DFT results

In2 S1 Se1 in R3m, under uniaxial strain of +0.75% in the [0001] direction | PBE+D3(BJ) | volume: 27.9 Å^3/atom
Cd4 S1 Se5 Zn2 in P3m1, (0001) biaxial strain, ε = -1.5% | Stillinger-Weber (force field) | volume: 24.9 Å^3/atom
Ir1 Pd2 V3 in Pmma | DFT (PBE) | volume: 14.1 Å^3/atom
Mo1 Si4 Ti1 in F222 | PET-MAD-S 1.6 (machine-learned potential) | volume: 13.5 Å^3/atom
EuTa2O6 in P4/mmm, -2.4% biaxial strain in the (001) plane | PET-OMat-S (machine-learned potential) | volume: 13.6 Å^3/atom [experimental value: unstrained EuTa2O6 (Pmmm): volume 13.02 Å³/atom (diffraction)]
cubic perovskite cesium tin bromide, (110) biaxial strain, ε = +0.5% | r2SCAN meta-GGA | volume: 40.1 Å^3/atom
FeMo2 in P-3m1, P-3m1 order with 67% unlike pairs | DFT (PBEsol) | volume: 13.9 Å^3/atom
BaSnZr2O6 in Pmm2, -3.6% biaxial strain in the (010) plane | MACE-MPA-0 (machine-learned potential) | volume: 14.7 Å^3/atom
Co2 Ni1 Si6 in P-3m1, external pressure of 5 GPa | SevenNet-l3i5 (machine-learned potential) | volume: 12.6 Å^3/atom
C3 Hf4 N1 in Pm-3m | DFT (PBEsol) | volume: 12.0 Å^3/atom
C1 Ge2 Si3 in Cm | GFN1-xTB (tight binding) | volume: 18.5 Å^3/atom
PdP2 in C2/c, +1% biaxial strain in the (001) plane | PET-OMat-S (machine-learned potential) | volume: 17.3 Å^3/atom
BST50 (BaSrTi2O6) in Amm2, external pressure of 6 GPa | PET-OMAD-S (machine-learned potential) | volume: 11.8 Å^3/atom
InGaAl2Sb4 in P-4m2, -1% uniaxial strain along [110] | DFT (PBE) | volume: 31.5 Å^3/atom
Al4P3As in P-4m2 | PET-OMat-S+D3(BJ) (machine-learned potential) | volume: 20.9 Å^3/atom
Bi1 Li2 Nb1 O6 in R-3 | DFT (PBEsol) | volume: 11.2 Å^3/atom
NaAgSe in P4/nmm, -0.75% biaxial strain in the (001) plane | PBE+D3(BJ) | volume: 20.7 Å^3/atom
cubic cesium lead fluoride in Pm-3m | CHGNet 0.3.0+D3(BJ) (machine-learned potential) | volume: 23.0 Å^3/atom [experimental value: volume 21.77 Å³/atom (diffraction)]
Ag1 Al1 Li4 Pt2 in R-3m | MACE-MPA-0 (machine-learned potential) | volume: 13.8 Å^3/atom
Ag1 Ge1 Li1 S3 in P2_1, (001) biaxial strain, ε = -1% | DFT (PBE) | volume: 21.6 Å^3/atom
rock-salt SnTe in Fm-3m | r2SCAN meta-GGA | volume: 32.1 Å^3/atom [experimental value: volume 31.55 Å³/atom (diffraction)]
Al1 Bi1 O3 in P6_3/mmc | SevenNet-l3i5 (machine-learned potential) | volume: 13.1 Å^3/atom
B1 Bi4 Ga1 Sb2 in P3m1 | DFT (PBE) | volume: 34.9 Å^3/atom
Fe1 Mn1 Pd1 Pt1 in Cmmm | DFT (PBEsol) | volume: 13.8 Å^3/atom
Fe1 Pt3 Zr2 in R-3m | optB86b-vdW (remark: doubtful) | volume: 16.5 Å^3/atom
Li1 Pt1 Si1 in F-43m, (001) biaxial strain, ε = +3% | MACE-MPA-0 (machine-learned potential) | volume: 15.9 Å^3/atom
H4 Mg3 O5 in P-3m1, under uniaxial strain of +2.4% in the [1-100] direction | MACE-MPA-0+D3(BJ) (machine-learned potential) | volume: 8.4 Å^3/atom
alpha-thallium | PET-MAD-S 1.6 (machine-learned potential) | volume: 30.1 Å^3/atom [experimental value: volume 28.57 Å³/atom (297 K, diffraction)]
Cl6 Cs1 K1 Sn1 in F-43m, under uniaxial strain of -2.4% in the [001] direction | MS2 | volume: 30.1 Å^3/atom
C15 TaV2 | RPBE | volume: 15.4 Å^3/atom [experimental value: volume 15.29 Å³/atom (diffraction)]
Pb1 Sn1 in R-3m, R3m starting geometry | r2SCAN+rVV10 | volume: 30.4 Å^3/atom
AlBNSb in R3m | PET-OMat-S (machine-learned potential) | volume: 14.9 Å^3/atom